Calculated properties

With HSE06 hybrid DFT, we obtain for HgNi (Pm-3m) (-1.5% biaxial strain in the (001) plane) a cell volume per atom of 15.1 Å³ per atom. In the lab, unstrained HgNi (P4/mmm) shows a volume of 13.98 Å³/atom (diffraction).